{"formula": "W2Ru3Ni", "sg": "Cm, monoclinic", "xc": "DFT (PBEsol)", "mean atomic volume [Å3/atom]": 13.8}
{"formula": "Nb4W2CoNi", "sg": "R-3m, rhombohedral", "case": "-1% biaxial strain in the (0001) plane", "xc": "DFT (LDA)", "mean atomic volume [Å3/atom]": 14.9}
{"formula": "UAuSb2", "sg": "P4/nmm, tetragonal", "xc": "DFT (r2SCAN)", "remark": "not the ground state", "mean atomic volume [Å3/atom]": 24.4}
{"formula": "Cu2BaNb2O7", "sg": "I4/mmm", "xc": "MACE-MPA-0 (machine-learned potential)", "mean atomic volume [Å3/atom]": 13.3}
{"formula": "C16H4Cl4N4", "sg": "P-1", "case": "at 4 GPa", "xc": "r2SCAN+D3(BJ)-ATM", "mean atomic volume [Å3/atom]": 10.6, "experiment": "C16H4Cl4N4 (P-1) at ambient pressure: volume 12.89 Å³/atom (296 K, diffraction)"}
{"formula": "ordered Ga0.5Al0.5Bi", "sg": "Pmm2, orthorhombic", "xc": "DFT (PBEsol)", "mean atomic volume [Å3/atom]": 31.9}
{"formula": "alpha-O", "sg": "C2/m", "case": "started as C2/c", "xc": "HSE06+D3(BJ)", "mean atomic volume [Å3/atom]": 18.8}
{"formula": "Co2Pd6Ni", "sg": "Fmmm, orthorhombic", "xc": "MACE-MPA-0 (machine-learned potential)", "mean atomic volume [Å3/atom]": 14.1}
{"formula": "MoPt2-type VPt2", "xc": "hybrid DFT (HSE06)", "mean atomic volume [Å3/atom]": 14.2, "experiment": "volume 14.39 Å³/atom (diffraction)"}
{"formula": "NiGe4", "sg": "P3_121, trigonal", "xc": "DFT (PBEsol)", "mean atomic volume [Å3/atom]": 16.4}
{"formula": "Mg6Si2NF", "sg": "Fm-3m, cubic", "xc": "DFT (LDA)", "mean atomic volume [Å3/atom]": 15.0}
{"formula": "MgLa2Co2", "sg": "Cmmm", "case": "no spin", "xc": "DFT (PBEsol)", "mean atomic volume [Å3/atom]": 22.4}
{"formula": "NaBaPbNbO6", "sg": "F-43m, cubic", "xc": "hybrid DFT (HSE06)", "mean atomic volume [Å3/atom]": 13.9}
{"formula": "AuTaS3", "sg": "Cmcm, orthorhombic", "case": "at 16 GPa", "xc": "DFT (PBEsol)", "mean atomic volume [Å3/atom]": 15.9}
{"formula": "C9H8INO2S", "sg": "P-1, triclinic", "case": "at 1.5 GPa", "xc": "PET-MAD-S 1.6+D3(BJ) (machine-learned potential)", "mean atomic volume [Å3/atom]": 10.9, "experiment": "C9H8INO2S (P-1) at ambient pressure: volume 12.69 Å³/atom (298 K, diffraction)"}
{"formula": "Ag2HfWO6", "sg": "R3, rhombohedral", "xc": "DFT (PBEsol)", "mean atomic volume [Å3/atom]": 13.3}
{"formula": "ZrHfSnSe6", "sg": "P3m1", "xc": "r2SCAN+rVV10", "mean atomic volume [Å3/atom]": 25.8}
{"formula": "NaH6PO6", "sg": "P2_12_12_1, orthorhombic", "case": "at 5 GPa", "xc": "SevenNet-0 (machine-learned potential)", "mean atomic volume [Å3/atom]": 8.5, "experiment": "NaH6PO6 (P212121) at ambient pressure: volume 9.77 Å³/atom (diffraction)"}
{"formula": "calcium ferrite-type CaAl2O4", "case": "at 4 GPa", "xc": "DFT (PBEsol)", "mean atomic volume [Å3/atom]": 9.2, "experiment": "CaAl2O4 (P21/c) at ambient pressure: volume 12.73 Å³/atom (diffraction)"}
{"formula": "NaBiW2S8", "sg": "C2/m", "xc": "hybrid DFT (HSE06)", "mean atomic volume [Å3/atom]": 23.7}
{"formula": "CaSe", "sg": "R-3m, rhombohedral", "xc": "HSE06+D3", "mean atomic volume [Å3/atom]": 38.5}
{"formula": "Co2Pt", "sg": "Cmcm, orthorhombic", "xc": "DFT (PBEsol)", "mean atomic volume [Å3/atom]": 12.1}
{"formula": "RbLi2BrCl2", "sg": "Immm", "xc": "SevenNet-l3i5 (machine-learned potential)", "mean atomic volume [Å3/atom]": 25.4}
{"formula": "ordered SnS0.4Se1.6", "sg": "C2/m, monoclinic", "xc": "rev-vdW-DF2", "mean atomic volume [Å3/atom]": 25.7}
{"formula": "MgSiN2", "sg": "Cm", "xc": "TPSS", "mean atomic volume [Å3/atom]": 10.8}
{"formula": "V6CrGe", "sg": "Pm-3, cubic", "case": "-2.4% uniaxial strain along [001]", "xc": "DFT (r2SCAN)", "mean atomic volume [Å3/atom]": 12.9}
{"formula": "Cd5ZnS4TeSe", "sg": "Pm", "xc": "DFT (r2SCAN)", "mean atomic volume [Å3/atom]": 26.4}
{"formula": "TiCr3C2N2", "sg": "C2/m, monoclinic", "xc": "hybrid DFT (HSE06)", "mean atomic volume [Å3/atom]": 8.4}
{"formula": "Nb2Se3", "sg": "P2_1/m, monoclinic", "case": "+3.6% biaxial strain in the (100) plane", "xc": "MACE-MPA-0 (machine-learned potential)", "mean atomic volume [Å3/atom]": 22.0, "experiment": "unstrained Nb2Se3 (P21/m): volume 20.02 Å³/atom (diffraction)"}
{"formula": "PtPd7", "sg": "Cmmm, orthorhombic", "case": "+3% uniaxial strain along [001]", "xc": "GFN1-xTB (tight binding)", "mean atomic volume [Å3/atom]": 16.0}
{"formula": "Ba2CuO2ClBr", "sg": "I4mm, tetragonal", "xc": "AM05", "mean atomic volume [Å3/atom]": 20.9}
{"formula": "ordered VCl0.5I2.5", "sg": "Amm2, orthorhombic", "xc": "rev-vdW-DF2", "mean atomic volume [Å3/atom]": 32.8}